r2SCAN gives Ag4 Co1 Cu3 (space group No. 156) a density of electronic states g(E) within roughly 0.2 eV on either side of the Fermi level of 0.381 states/eV per atom, a near-EF spin polarization of -27.72 % and a largest atomic spin magnetic moment of 2.061 μ_B. HSE06 gives Sn6CuTe2 (space group P-62m) a density of electronic states g(E) within roughly 0.2 eV on either side of the Fermi level of 0.423 states/eV per atom. PBEsol gives Al3 Nb4 (space group No. 139) (+1.5% equibiaxial strain in (001)) a V/N of 17.4 Å³ per atom. HSE06 gives Au1 Ga2 P1 Se2 (space group No. 119) (using the AgGa₂PSe₂ cell parameters) a calculated Eg^dir of 0.605 eV and a median optical transition energy of 4.752 eV. PBEsol gives Ba1 Ca1 O8 Y4 (space group No. 216) a V/N of 16.4 Å³ per atom. HISS predicts that B4 Co2 Fe1 (space group No. 71) has a density of electronic states g(E) within roughly 0.2 eV on either side of the Fermi level of 0.132 states/eV per atom, a near-EF spin polarization of 5.55 % and a largest atomic spin magnetic moment of 2.873 μ_B. SevenNet-l3i5 (machine-learned potential) gives Pb3Zn3Se5Te (space group P3m1) a V/N of 31.9 Å³ per atom. LDA predicts that mercurous sulfate (space group No. 13) (uniaxial strain ε = -2.4% along [010]) has a calculated band gap of 1.76 eV. r²SCAN+D3(BJ) gives CuSbSeTe (space group R-3m) a V/N of 25.3 Å³ per atom. PBEsol predicts that Ga2 N7 Sc3 Y2 (space group No. 160) (at 6 GPa) has a calculated Eg^dir of 0.914 eV. PBEsol gives Ba1 Br1 La1 S2 (space group No. 129) a V/N of 28.5 Å³ per atom. PBEsol gives Mn2 Nb1 W1 (space group No. 221) a ΔHf of -0.03 eV per atom. r2SCAN gives platinum (space group No. 225) (uniaxial strain ε = -1.2% along [001]) a V/N of 15.3 Å³ per atom. Experimentally, unstrained Pt (Fm-3m) has a volume of 15.08 Å³/atom (diffraction). r2SCAN predicts that Ba2CaTe3 (space group P-3m1) has a harmonic mean of the directional hole effective masses of 0.433 mₑ, a GH of 19.61 GPa, a Hill-averaged Young's modulus of 49.21 GPa, a c11 of 56.82 GPa and a c12 of 18.45 GPa. PET-OMAD-S (machine-learned potential) predicts that Ba1 Pt1 Si3 (space group No. 107) (-4.5% equibiaxial strain in (001)) has a V/N of 18.2 Å³ per atom. PET-OMat-S (machine-learned potential) gives Ag1 Co1 F6 Rh1 (space group No. 149) a bulk modulus B0 of 45 GPa. MACE-MPA-0 (machine-learned potential) gives WRu3IrSi5 (space group P4mm) a V/N of 13.0 Å³ per atom. RPA@r²SCAN predicts that Mo1 N4 Ru2 V1 (space group No. 156) has a ΔHf of 0.03 eV per atom. PET-OMat-S (machine-learned potential) predicts that Ga5 Mn4 Ni1 (space group No. 123) has a c44 of 80.94 GPa, an isotropic Poisson ratio (VRH) of 0.254, a polycrystalline longitudinal sound velocity of 4.848 km s⁻¹, a transverse sound velocity vt of the polycrystalline aggregate of 2.784 km s⁻¹ and a Debye characteristic temperature from elastic data of 389.4 K. HSE06 predicts that InVO4 (space group Cmcm) (+2% biaxial strain in the (001) plane) has a unit cell dimension a of 5.834 Å, a lattice parameter b of 8.754 Å, a length of lattice vector c of 6.559 Å, a theoretical density of 4.556 g/cm3, an average nearest-neighbor distance ⟨dNN⟩ of 1.775 Å and a minimum distance from In to its nearest neighbors of 2.158 Å. In experiments on InVO4 (Cmcm), a = 5.765, b = 8.542, c = 6.592 Å (on the paper's own axes). In experiments on unstrained InVO4 (phase not stated), the density is 4.61 g/cm³ (crystalline phase). r²SCAN+D3(BJ) predicts that ordered NiSe₁.₅S₀.₅ (space group No. 12) (+1.5% equibiaxial strain in (010)) has a density of electronic states g(E) within roughly 0.4 eV on either side of the Fermi level of 0.448 states/eV per atom, a ΔE vs. the undeformed cell of 2.831 meV per atom and an avg. in-plane stress (+ = tension) of 1.828 GPa. PET-OMAD-S (machine-learned potential) predicts that Ag4 Al1 La5 (space group No. 123) has a bulk modulus B0 of 52 GPa. r2SCAN gives Ca3 Cu1 Pt1 (space group No. 11) a V/N of 25.3 Å³ per atom. PBEsol predicts that Mn2Fe9Co (space group P-6m2) (-3% uniaxial strain along [0001]) (remark: doubtful) has a largest atomic spin magnetic moment of 0.000 μ_B, a ΔE vs. the undeformed cell of 17.46 meV per atom and a σ (uniaxial, tension positive) of -18.91 GPa. r2SCAN predicts that Cu6 Ge1 (space group No. 166) has a unit cell dimension a of 4.079 Å, a length of lattice vector c of 17.52 Å, a theoretical density of 8.958 g/cm3, an average nearest-neighbor distance ⟨dNN⟩ of 2.470 Å, a minimum distance from Ge to its nearest neighbors of 2.501 Å and a longest center-to-vertex distance in the Ge coordination polyhedron of 2.509 Å. HSE06 gives fluorite-type iron disilicide a density of electronic states g(E) within roughly 0.2 eV on either side of the Fermi level of 0.605 states/eV per atom and an average vF of 6.772 10⁵ m/s. r2SCAN gives MoP (space group P63/mmc) (remark: without LO-TO splitting) a top zone-centre optical mode of 459 cm⁻¹. In the lab, MoP (P-6m2) shows a highest zone-centre phonon of 409 cm⁻¹ (single crystal, Raman at room temperature). r2SCAN predicts that Ba1 Rh1 Si1 (space group No. 198) (-2% equibiaxial strain in (110)) has a density of electronic states g(E) within roughly 0.4 eV on either side of the Fermi level of 0.645 states/eV per atom, a ΔE vs. the undeformed cell of 5.103 meV per atom and an avg. in-plane stress (+ = tension) of -1.599 GPa. TM predicts that Mn1 Ru2 (space group No. 164) (using the Fe₂Mn cell parameters) has a magnetic moment per atom of 0.55 μ_B/atom. rev-vdW-DF2 gives CdI2-type hafnium diselenide an average electron effective mass of 0.42 mₑ. PBEsol predicts that Hf1 N2 Y1 (space group No. 166) has a ΔHf of -2.00 eV per atom. PBEsol gives Ag1 Al1 Se3 Zn1 (space group No. 9) a ΔHf of -0.59 eV per atom.